Crystal; Symmetry; System; experiment; Theory; Remark; Result
Nb6WBi; F4132, cubic; (1 1 1) slab; -; DFT-r2SCAN; -; surface energy 1.91 J/m2
CsMn4NCl6; Pm, monoclinic; -; -; r²SCAN+U+rVV10; -; "shear modulus 11 GPa; Young's modulus 28 GPa"
TaOI2Br; Cm, monoclinic; (2 0 -3) slab; -; r²SCAN+rVV10; -; surface energy 0.15 J/m2
Zn5Te3Se2; C2; -; -; r²SCAN+rVV10; -; net magnetic moment 0.00 μB/atom
Cu3SiO3; P21, monoclinic; -; -; DFT-r2SCAN; -; net magnetic moment 0.00 μB/atom
InGeO; R-3m; -; -; DFT-r2SCAN; -; "density 6.77 g/cm³; energy above competing phases 260 meV/atom; cohesive energy 3.81 eV/atom; states at Fermi level 0.22 per eV per atom"
LuFeC; P42/mmc, tetragonal; -; -; DFT-r2SCAN; -; "density 9.20 g/cm³; energy above competing phases 32 meV/atom; states at Fermi level 0.40 per eV per atom"
V2CrMn4Ga; I4/mmm, tetragonal; double counting: fixed, kelvin: 600; -; PBEsol+DMFT at 600 K with a fixed double counting, paramagnetic; -; "paramagnet's gap by DMFT 0.0 eV; mass enhancement by DMFT 2.80; electronic heat capacity coefficient γ by DMFT, per formula unit 73.2 mJ/(mol K²); paramagnet's largest lasting local moment along one axis by DMFT 1.50 μB; largest instantaneous local moment along one axis by DMFT 2.65 μB"
Nd2PdPb; P21/m, monoclinic; -; -; DFT-r2SCAN; 4f moments left out; net magnetic moment 0.00 μB/atom
Ca2Os2O7; C2, monoclinic; -; Ca2Os2O7 (weberite, orthorhombic, Imma): band gap = 0.24 eV (20 K, optical reflectance); DFT-r2SCAN; -; computed band gap 0.48 eV
VCrRu2; Fm-3m, cubic; -; -; DFT-r2SCAN; -; computed band gap 0.00 eV
Sc4Fe2NiBe; R-3m, rhombohedral; -; -; DFT-PBEsol; -; computed band gap 0.00 eV